When Co2PdPt5 (I4/mmm) (+1.2% uniaxial strain along [001]) is calculated with HISS, the calculated VBM–CBM gap is 0.00 eV.
When BaPdSi<sub>3</sub> (Fmm2, no. 42) is calculated with vdW-DF2, the calculated VBM–CBM gap is 0.00 eV.
We ran HSE on Ba5SSe4 (Immm) (+1.6% uniaxial strain along [010]) and found that its calculated VBM–CBM gap is 2.87 eV.
We ran MS-B86bl on ScAlPAs (R3m, no. 160) (under biaxial strain of +1% in the (11-20) plane, other dimensions fixed) and found that its calculated VBM–CBM gap is 1.19 eV.
When NaAg<sub>3</sub>SnSe<sub>4</sub> (P-43m, no. 215) is calculated with HSE, the calculated VBM–CBM gap is 1.26 eV.
We ran vdW-DF-cx on ScAlTa<sub>2</sub>O<sub>8</sub> (Imm2, no. 44) and found that its calculated VBM–CBM gap is 2.79 eV.
When ZrMoSe<sub>3</sub>Te (P3m1, no. 156) is calculated with GW (G0W0 from PBE), the calculated VBM–CBM gap is 0.00 eV.
When GaAl<sub>3</sub>P<sub>2</sub>As<sub>2</sub> (R3m, no. 160) (lattice fixed to that of GaAl<sub>3</sub>P<sub>2</sub>Sb<sub>2</sub>) is calculated with N12, the calculated VBM–CBM gap is 0.99 eV.
When MgPb<sub>4</sub>S<sub>4</sub>Se (C2/m, no. 12) is calculated with r²SCAN, the calculated VBM–CBM gap is 0.92 eV.
When 3R-TaSe<sub>2</sub> (R3m, no. 160) (P = 6 GPa) is calculated with rVV10, the calculated VBM–CBM gap is 0.00 eV. In the lab, TaSe2 (R3m) at ambient pressure shows a band gap of 0 eV (a metal, no gap).
We ran GW (G0W0 from r²SCAN) on Mg2CdO3 (P-3m1) (at 2 GPa) and found that its calculated VBM–CBM gap is 4.14 eV.
When Sr<sub>2</sub>GaNbO<sub>6</sub> (I4/m, no. 87) is calculated with PBE0, the calculated VBM–CBM gap is 5.73 eV. Experimentally, Sr2GaNbO6 (I4/m) has a band gap of 3.8 eV (powder, diffuse reflectance).
We ran HISS on VCo<sub>3</sub>Al<sub>2</sub> (P4/mmm, no. 123) (+1.2% axial strain in the [001] direction) and found that its calculated VBM–CBM gap is 0.00 eV.
We ran rMGGAC on LaAuSO2 (P21) (-3.6% biaxial strain in the (001) plane) and found that its calculated VBM–CBM gap is 1.64 eV.
We ran HISS on Zn2SnSiAs4 (I-42m) (at 1.5 GPa) and found that its calculated VBM–CBM gap is 1.16 eV.
When BaMgS2 (Pmmn) is calculated with HSE, the calculated VBM–CBM gap is 3.23 eV.
When Cu3Te2 (P4mm) is calculated with HSEsol+SOC, the calculated VBM–CBM gap is 0.00 eV.
When KRbAsOF<sub>5</sub> (Imm2, no. 44) is calculated with HSE, the calculated VBM–CBM gap is 5.47 eV.
We ran HSE on Mo<sub>3</sub>Co (Cmmm, no. 65) and found that its calculated VBM–CBM gap is 0.00 eV.
We ran sX-LDA on ZrSn2S3Se3 (P3m1) and found that its calculated VBM–CBM gap is 1.02 eV.
We ran B3PW91 on MgCdZn<sub>2</sub>Se<sub>4</sub> (P3m1, no. 156) and found that its calculated VBM–CBM gap is 2.33 eV.
We ran MS2 on RuGa<sub>2</sub> (Fddd, no. 70) (P = 3 GPa) and found that its calculated VBM–CBM gap is 0.22 eV. When RuGa2 (Fddd) at ambient pressure is measured, the band gap is 0.36 eV (polycrystal, 95% dense, Arrhenius fit of resistivity above 500 K).
We ran HSE on BaSrBi<sub>2</sub>O<sub>2</sub>Se<sub>3</sub> (Cm, no. 8) and found that its calculated VBM–CBM gap is 1.87 eV.
When GeGa2O4 (Ama2) (-2% biaxial strain in the (010) plane) is calculated with r²SCAN, the calculated VBM–CBM gap is 3.91 eV.